AlIn2ScN4 (Amm2), under 8 GPa
functional: PET-MAD-S 1.6 (machine-learned potential)
directionally averaged lattice thermal conductivity κ_L at 300 K: 62.53 W/m·K
mean κ_lat of the monoisotopic crystal at T = 300 K: 62.98 W/m·K

roquesite (copper indium disulfide)
functional: PET-MAD-S 1.6 (machine-learned potential)
directionally averaged lattice thermal conductivity κ_L at 300 K: 6.664 W/m·K
κ_ph(300 K) perpendicular to the c axis: 6.364 W/m·K
lattice contribution to the c-axis thermal conductivity at 300 K: 7.264 W/m·K
mean κ_lat of the monoisotopic crystal at T = 300 K: 6.682 W/m·K
expt.: thermal conductivity 0.037 W/(cm K) (chalcopyrite)

CdCa3F8 (Pm-3m)
functional: DFT-r2SCAN
remark: doubtful: two programs disagree under PBEsol
directionally averaged lattice thermal conductivity κ_L at 300 K: 5.172 W/m·K
mean κ_lat of the monoisotopic crystal at T = 300 K: 5.192 W/m·K

SiSSe (Cc)
functional: PET-MAD-S 1.6 (machine-learned potential)
directionally averaged lattice thermal conductivity κ_L at 300 K: 7.980 W/m·K
mean κ_lat of the monoisotopic crystal at T = 300 K: 8.294 W/m·K

Ga4ZnCaO8 (F-43m)
functional: PET-MAD-S 1.6 (machine-learned potential)
directionally averaged lattice thermal conductivity κ_L at 300 K: 6.369 W/m·K
mean κ_lat of the monoisotopic crystal at T = 300 K: 6.406 W/m·K

ZnMg2O3 (I4/mmm)
functional: DFT-r2SCAN
directionally averaged lattice thermal conductivity κ_L at 300 K: 21.20 W/m·K
κ_ph(300 K) perpendicular to the c axis: 24.16 W/m·K
mean κ_lat of the monoisotopic crystal at T = 300 K: 21.93 W/m·K

anatase-type zirconium oxide
functional: PET-OMat-S (machine-learned potential)
directionally averaged lattice thermal conductivity κ_L at 300 K: 13.23 W/m·K
κ_ph(300 K) perpendicular to the c axis: 15.36 W/m·K
lattice contribution to the c-axis thermal conductivity at 300 K: 8.988 W/m·K
mean κ_lat of the monoisotopic crystal at T = 300 K: 13.36 W/m·K
expt.: ZrO2 (cubic, Fm-3m): thermal conductivity 2.09 W/(m K) (ceramic, approximate); ZrO2 (phase not stated): thermal conductivity 1.97 W/(m K), thermal conductivity 0.0195 W/(cm K), or 1.95 W/(m K) (ceramic, 298 K)

Na2CO3 (P63/mcm)
functional: DFT-r2SCAN
directionally averaged lattice thermal conductivity κ_L at 300 K: 4.518 W/m·K
κ_ph(300 K) perpendicular to the c axis: 3.853 W/m·K
lattice contribution to the c-axis thermal conductivity at 300 K: 5.848 W/m·K
mean κ_lat of the monoisotopic crystal at T = 300 K: 4.581 W/m·K
expt.: Na2CO3 (C2/m): thermal conductivity 1.254 W/(m K) (solid), thermal conductivity 2 W/(m K)

Sc2S3 (scandium sesquisulfide) (R-3c)
functional: PET-OMAD-S (machine-learned potential)
directionally averaged lattice thermal conductivity κ_L at 300 K: 5.611 W/m·K
κ_ph(300 K) perpendicular to the c axis: 4.888 W/m·K
lattice contribution to the c-axis thermal conductivity at 300 K: 7.057 W/m·K
mean κ_lat of the monoisotopic crystal at T = 300 K: 5.628 W/m·K

β-gallium monosulfide (P6_3/mmc), [0001] axis strained uniaxially by +0.75%
functional: PET-MAD-S 1.6+D3(BJ) (machine-learned potential)
directionally averaged lattice thermal conductivity κ_L at 300 K: 25.28 W/m·K
κ_ph(300 K) perpendicular to the c axis: 37.06 W/m·K
lattice contribution to the c-axis thermal conductivity at 300 K: 1.734 W/m·K
mean κ_lat of the monoisotopic crystal at T = 300 K: 27.25 W/m·K
expt.: unstrained GaS (P63/mmc): thermal conductivity 10 W/(m K) (single crystal, in the basal plane, 295 K, steady-state heat flow)

zinc-blende aluminium arsenide, ε_biax = -0.75% in the (001) plane
functional: PET-OMat-S (machine-learned potential)
directionally averaged lattice thermal conductivity κ_L at 300 K: 73.44 W/m·K
κ_ph(300 K) perpendicular to the c axis: 72.39 W/m·K
lattice contribution to the c-axis thermal conductivity at 300 K: 75.55 W/m·K
mean κ_lat of the monoisotopic crystal at T = 300 K: 73.44 W/m·K
expt.: unstrained AlAs (F-43m): thermal conductivity 0.91 W/(cm K), or 91 W/(m K); unstrained AlAs (zincblende, F-43m): thermal conductivity 91 W/(m K) (298 K)

alpha-elemental tin (Fd-3m)
functional: DFT-r2SCAN
directionally averaged lattice thermal conductivity κ_L at 300 K: 23.75 W/m·K
mean κ_lat of the monoisotopic crystal at T = 300 K: 25.18 W/m·K
expt.: Sn (tetragonal, I41/amd): thermal conductivity 0.64 W/(cm K) (298 K)